GFN1-xTB (tight binding) gives Al3PAs2 (space group Imm2) (-0.5% uniaxial strain along [010]) a strain energy per atom of 0.149 meV/atom and a uniaxial stress (tension positive) of -0.446 GPa.
PBE gives MoHfN2 (space group P-3m1) (-0.8% biaxial strain in the (10-10) plane) a mean atomic volume of 10.9 Å3/atom.
PET-MAD-S 1.6 (machine-learned potential) predicts that ordered TiSi0.5Ge1.5 (space group C2) (-0.5% uniaxial strain along [001]) has a mean atomic volume of 15.3 Å3/atom.
r2SCAN predicts that Sn2ZrBa3O9 (space group P4/mmm) has a mean atomic volume of 14.4 Å3/atom.
r2SCAN+D3(BJ) predicts that AsI3 (arsenous iodide) (space group R-3) (-1.6% uniaxial strain along [1-100]) has a calculated density of 4.962 g/cc and a ⟨ε⊥⟩ of 0.219 %. Measurements on unstrained AsI3 (R-3) find a density of 4.69 g/cm³ (298 K).
PBEsol gives Fe3PtNi (space group P4mm) (+2.4% uniaxial strain along [001], other dimensions held) an average nearest-neighbor distance ⟨dNN⟩ of 2.522 Å, a minimum first-shell distance around Pt of 2.656 Å and a distance from platinum to the furthest atom in its first coordination sphere of 2.687 Å.
PBE predicts that GaInCu2O4 (space group P-3m1) (-1.2% biaxial strain in the (0001) plane) has a strain energy per atom of 2.403 meV/atom and a mean in-plane stress σ∥ (positive = tensile) of -2.397 GPa.
PBE+D3(BJ) gives Sb2Se3 (space group Pnma) (+3% uniaxial strain along [010]) a distance from selenium to the furthest atom in its first coordination sphere of 2.808 Å and a ⟨ε⊥⟩ of -1.018 %.
MACE-MPA-0 (machine-learned potential) predicts that Mn2GaAl2Ge (space group P4mm) (-0.8% biaxial strain in the (001) plane) has a mean atomic volume of 14.8 Å3/atom.
PBEsol predicts that PtWS2Se2 (space group Imm2) has a mean atomic volume of 20.8 Å3/atom.
PBE predicts that ordered Si0.5Ge0.5O2 (space group P21) (+3% biaxial strain in the (001) plane, other dimensions held) has a conduction-band effective mass of 0.56 m_0.
GFN1-xTB (tight binding) gives a sheet of ZrSSe (+0.8% biaxial strain in its plane) a calculated minimum vertical band gap of 0.791 eV.
PET-OMat-S (machine-learned potential) predicts that ordered ZnS0.75Se0.25 (space group Cmmm) has a mean atomic volume of 17.4 Å3/atom.
r2SCAN gives TaTiSn2O6 (space group Pmm2) (+1% biaxial strain in the (001) plane) a mean atomic volume of 13.2 Å3/atom.
r2SCAN predicts that CoBe (space group Pm-3m) has a mean density of states in a window of roughly ±0.2 eV centred on EF of 0.861 states/eV per atom, an average Fermi velocity of 3.562 10⁵ m/s, an electron spin polarization in an energy window around EF of -74.91 % and a maximum atom-resolved spin moment of 0.752 μB.
r2SCAN predicts that NbBiBa2O6 (space group P4/mmm) (on the lattice of Pb2BiNbO6) has a mean density of states in a window of roughly ±0.2 eV centred on EF of 0.130 states/eV per atom.
PBE gives Ti2SrPbO6 (space group I-42m) (on the lattice of PbSrSn2O6) (remark: doubtful) a hole eff. mass (directional harmonic avg.) of 1.712 m_0.
PBE gives ordered Sc0.8Ga0.2N (space group I4/mmm) an E_form of -1.50 eV/atom.
PET-OMat-S (machine-learned potential) gives CdZnS2 (space group P3m1) (-1.2% uniaxial strain along [1-100]) a strain energy per atom of 0.626 meV/atom and a uniaxial stress (tension positive) of -0.726 GPa.
EAM (force field) predicts that sigma-phase AlTa2 (+0.5% uniaxial strain along [110]) has a strain energy per atom of 0.193 meV/atom and a uniaxial stress (tension positive) of 0.671 GPa.
PBE gives Mg3Sb2 (trimagnesium diantimonide) (space group P-3m1) a bulk elastic modulus of 42 GPa. In the lab, it shows a bulk modulus of 38 GPa (trigonal CaAl2Si2-type, 300 K, equation of state fit to powder XRD).
PBEsol gives GaMg2K (space group F-43m) (remark: doubtful) an average nearest-neighbor distance ⟨dNN⟩ of 3.205 Å.
HSE06 gives SiO2 (silicon(IV) oxide) (space group C2221) a calculated minimum vertical band gap of 7.507 eV. Measurements on SiO2 (P42/mnm) find an optical gap of 8.75 eV (single crystal, 290 K, optical absorption threshold).
r2SCAN predicts that VTaSc2O8 (space group I-4) has a hole eff. mass (directional harmonic avg.) of 2.249 m_0.
LDA gives Zr3Si5C8 (space group P-4) (+0.5% biaxial strain in the (100) plane) (remark: doubtful: the gap is so narrow that the bands may be inverted) a hole eff. mass (directional harmonic avg.) of 0.685 m_0.
rev-vdW-DF2 predicts that ReWSe4 (space group P-6m2) has a calculated density of 9.296 g/cc, an average nearest-neighbor distance ⟨dNN⟩ of 2.540 Å, an a-axis length of 3.309 Å, a lattice parameter c of 12.92 Å and a mean bond length between the W site and its 6 nearest neighbours of 2.549 Å.
PBE+D3(BJ) gives PbBa3O (space group Pm-3m) (on the lattice of Sr3PbO) a mean density of states in a window of roughly ±0.2 eV centred on EF of 0.198 states/eV per atom, an arithmetic mean of the Voigt and Reuss shear moduli of 41.77 GPa, a Young's modulus E in the Hill approximation of 106.7 GPa, an elastic modulus C11 of 149.3 GPa, an elastic modulus C12 of 44.99 GPa and an elastic modulus C44 of 36.00 GPa.
PBEsol gives B2 RuAl (space group Pm-3m) a mean atomic volume of 13.2 Å3/atom. Experimentally, it has a volume of 13.39 Å³/atom (diffraction).
LDA gives 2H-WSe2 (space group P63/mmc) (at 0.5 GPa) a mean atomic volume of 19.4 Å3/atom. When WSe2 (P63/mmc) at ambient pressure is measured, the volume is 20.26 Å³/atom (diffraction).
SevenNet-l3i5 (machine-learned potential) gives ordered HgS0.75Se0.25 (space group P3m1) a bulk elastic modulus of 47 GPa.
PBE+U gives MnNa5O5 (space group C2/c) (spins alternating (001) planes) a mean atomic volume of 13.7 Å3/atom.
PET-MAD-S 1.6 (machine-learned potential) gives Sc4Y3N7 (space group R3m) an E_form of -2.07 eV/atom.